DFT results

D03 Fe3Ga, Sn_Fe defect (next to 4 Fe and 4 Ga), 1 in 24 by r²SCAN -> lattice constant a 5.849 Å, mean distance from the doped site to its 8 nearest neighbours 2.670 Å, change in volume per atom 2.864 %
copper mercury indium selenide (CuHg2InSe4) (space group #8) by r²SCAN -> lattice constant a 15.75 Å, lattice constant b 4.228 Å, lattice constant c 7.298 Å
CuNiIrS4 (space group Imma) by PBEsol -> lattice constant a 6.747 Å, lattice constant b 6.898 Å, lattice constant c 9.577 Å
RhPt4Pd7 intermetallic (space group #164), Zn_Pd defect (site 4 of 4), 14.3% Zn by r²SCAN -> lattice constant a 2.762 Å, lattice constant c 26.87 Å, mean distance from the doped site to its 12 nearest neighbours 2.682 Å, change in volume per atom -0.855 %
HfZr3O (space group R-3m), N substituting for O, 1 in 7 by r²SCAN -> lattice constant a 6.418 Å, lattice constant c 7.858 Å, mean distance from the doped site to its 6 nearest neighbours 2.249 Å, change in volume per atom 0.131 %
V3Pd2 (space group I4/mmm) by r²SCAN -> lattice constant a 2.977 Å, lattice constant c 15.68 Å
barium zirconium tin oxide (Ba2ZrSnO6) (space group #225), Bi_Sn defect, 1 in 4 by r²SCAN -> lattice constant a 8.398 Å, mean distance from the doped site to its 6 nearest neighbours 2.170 Å, change in volume per atom 2.407 %
CdTiO3 (space group Pmc21) by r²SCAN -> lattice constant a 7.612 Å, lattice constant b 5.320 Å, lattice constant c 5.442 Å
lead selenide (PbSe) (space group #12) by rVV10 -> lattice constant a 7.356 Å, lattice constant b 4.250 Å, lattice constant c 8.674 Å, density 7.313 g/cm³, mean distance to the nearest neighbour 2.865 Å, mean distance from Pb to its 3 nearest neighbours 2.865 Å; vs experiment: PbSe (clausthalite, Fm-3m): density 8.1 g/cm³ (288 K)
barium indium telluride (Ba2InTe4) (space group #11) by r²SCAN -> lattice constant a 8.374 Å, lattice constant b 6.836 Å, lattice constant c 9.964 Å
ordered In0.75Ga0.25P0.5Sb0.5 (space group #1), Sn_Sb defect (site 2 of 2), 1 in 8 by r²SCAN -> lattice constant a 4.238 Å, lattice constant b 7.524 Å, lattice constant c 7.579 Å, mean distance from the doped site to its 4 nearest neighbours 2.744 Å, change in volume per atom -0.352 %
CaMgAl intermetallic (space group #189), Cd_Al defect (next to 6 Ca and 3 Mg), 1 in 9 by r²SCAN (remark: doubtful: the k-mesh, or the interpolation on it, may be too coarse) -> lattice constant a 7.763 Å, lattice constant c 4.468 Å
LaIr4B4 (space group P42/n) by r²SCAN -> lattice constant a 7.717 Å, lattice constant c 3.961 Å; vs experiment: a = 7.672, c = 3.974 Å (NdCo4B4 type, X-ray diffraction)
scandium sulfide (Sc3S4) (space group #65), Hf_Sc defect (site 2 of 2), 1 in 12 by r²SCAN -> lattice constant a 7.384 Å, lattice constant b 10.23 Å, lattice constant c 3.681 Å, mean distance from the doped site to its 6 nearest neighbours 2.564 Å, change in volume per atom -0.762 %
La4AgZn2Al (space group R-3m) by r²SCAN -> lattice constant a 5.352 Å, lattice constant c 26.26 Å
ordered Mg0.4Cd0.6S (space group #166), In_Cd defect (site 2 of 2), 1 in 9 by r²SCAN -> lattice constant a 3.796 Å, lattice constant c 46.54 Å, mean distance from the doped site to its 6 nearest neighbours 2.725 Å, change in volume per atom 0.509 %
In2SbBi (space group #115) by r²SCAN -> lattice constant a 4.707 Å, lattice constant c 6.656 Å
Mg2CdHgSe4 (space group P3m1), Li substituting for Cd, 1 in 4 by r²SCAN -> lattice constant a 4.255 Å, lattice constant c 13.95 Å, mean distance from the doped site to its 4 nearest neighbours 2.527 Å, change in volume per atom -1.465 %
NaBaBO3 (space group #12) by PBEsol -> lattice constant a 9.550 Å, lattice constant b 5.551 Å, lattice constant c 6.160 Å, density 4.520 g/cm³, mean distance to the nearest neighbour 1.778 Å, β of the conventional cell 99.58 °; vs experiment: a = 9.561, b = 5.561, c = 6.173 Å (diffraction, on the paper's own axes)
iron gallium silicide (Fe5Ga2Si) (space group #139), Hg_Ga defect, 25% Hg by PBEsol -> lattice constant a 3.908 Å, lattice constant c 12.27 Å, mean distance from the doped site to its 14 nearest neighbours 2.732 Å, change in volume per atom 7.255 %
Cd5ZnSTe5 (space group #25) by r²SCAN -> lattice constant a 4.507 Å, lattice constant b 4.507 Å, lattice constant c 19.08 Å
uranium osmium boride (UOs3B2) (space group #191) by PBEsol -> lattice constant a 5.509 Å, lattice constant c 2.948 Å; vs experiment: a = 5.523, c = 2.976 Å (diffraction)
Hg4S3Se (space group P3m1), Te substituting for Se (site 2 of 2), 1 in 6 by r²SCAN -> lattice constant a 4.245 Å, lattice constant c 27.82 Å, mean distance from the doped site to its 4 nearest neighbours 2.793 Å, change in volume per atom 0.817 %
Ba4Sr4Ca5 intermetallic (space group #2) by r²SCAN -> lattice constant a 6.080 Å, lattice constant b 11.18 Å, lattice constant c 11.18 Å
Pt2PdAl intermetallic (space group #69) by r²SCAN -> lattice constant a 7.653 Å, lattice constant b 7.705 Å, lattice constant c 7.957 Å
In8PCAs6 (space group #38), far pair by r²SCAN -> lattice constant a 8.379 Å, lattice constant b 8.385 Å, lattice constant c 23.93 Å, shortest distance between the two C atoms 7.401 Å
beta′-MoO3, Co_Mo defect (site 1 of 2), 1 in 8 by r²SCAN -> lattice constant a 7.385 Å, lattice constant b 7.323 Å, lattice constant c 10.60 Å, mean distance from the doped site to its 6 nearest neighbours 1.882 Å, change in volume per atom -4.073 %
Cs2WSBr5 (space group #107), As_S defect, 1 in 4 by r²SCAN -> lattice constant a 7.580 Å, lattice constant c 10.84 Å, mean distance from the doped site to its nearest neighbour 2.235 Å, change in volume per atom 0.538 %
Ba2ZnSi2O7 (space group #15), Cl_O defect (site 4 of 4), 1 in 14 by HSE06 -> lattice constant a 8.502 Å, lattice constant b 10.91 Å, lattice constant c 8.760 Å, mean distance from the doped site to its nearest neighbour 2.143 Å, change in volume per atom 6.664 %
uranium cobalt boride (UCo4B) (space group #191), S_B defect, 16.7% S by PBEsol (remark: doubtful) -> lattice constant a 4.816 Å, lattice constant c 6.921 Å, mean distance from the doped site to its 6 nearest neighbours 2.108 Å, change in volume per atom 1.720 %
BeSnPAs (space group #9), B_Be defect, 1 in 8 by r²SCAN -> lattice constant a 7.773 Å, lattice constant b 7.833 Å, lattice constant c 6.666 Å, mean distance from the doped site to its 4 nearest neighbours 2.070 Å, change in volume per atom -1.363 %
Hf3FeRh2 (space group P4/mmm), Au substituting for Rh, 1 in 8 by PBEsol -> lattice constant a 3.190 Å, lattice constant c 9.705 Å, mean distance from the doped site to its 8 nearest neighbours 2.834 Å, change in volume per atom 1.114 %